First-principles data

Compound; Space group; System; Theory; Result; lab value
FePt2Be; I4/mmm; (112) surface; r²SCAN; surface energy per unit area 1.68 J/m²; -
Co2CuGe2; No. 51; -; r²SCAN; "volumetric mass density 8.62 g cm⁻³; E_hull (compound itself excluded from the hull) 25 meV/atom; cohesive energy Ec 4.28 eV per atom; DOS at the Fermi level 0.41 per eV per atom"; -
CuO; P42/mmc; -; r²SCAN; "largest atomic magnetic moment 0.58 μ_B; μ0M 0.00 T; energy gain of the FM state over the most stable alternative spin configuration -39 meV per magnetic atom"; CuO (monoclinic tenorite, AF1 collinear AFM phase, C2/c): ordered moment 0.68 μB (for Cu, neutron diffraction)
LaRh3B2; No. 191; compare: mixture; GGA-PBEsol; band gap calculated with the PBEsol functional 0.00 eV; band gap 0 eV (a metal, no gap)
LuMg2Cr3S8; No. 166; -; r²SCAN; enthalpy of formation -1.44 eV per atom; -
Zr4Ti3; No. 174; -; r²SCAN; enthalpy of formation 0.04 eV per atom; -
SbSe2; No. 12; -; r²SCAN; enthalpy of formation -0.24 eV per atom; -
MgTa3Ru4; No. 47; -; r²SCAN; calculated E_gap 0.00 eV; -
Ti4PbC3; No. 166; -; r²SCAN; bulk modulus B0 169 GPa; -
NaHoCl4; P2/c; (010) surface; r²SCAN+rVV10; surface energy per unit area 0.25 J/m²; -
Cu2CdGeTe2Se2(113) surface; No. 42; -; r²SCAN; surface energy per unit area 0.38 J/m²; -
wurtzite gallium arsenide(10-10) surface; No. 186; -; r²SCAN; valence band maximum below the vacuum level 5.09 eV; GaAs (F-43m): ionisation energy 5.47 eV (vacuum-cleaved surface)
germanium monosulfide; No. 63; -; r²SCAN+rVV10; V/N 20.1 Å3/atom; GeS (Pnma): volume 20.48 Å³/atom (diffraction)
Ni5B2; No. 15; -; r²SCAN; bulk modulus B0 249 GPa; -
NaB3S5; No. 1; -; r²SCAN+rVV10; bulk modulus B0 31 GPa; -
K5Sc3F14; No. 128; -; r²SCAN; bulk modulus B0 29 GPa; -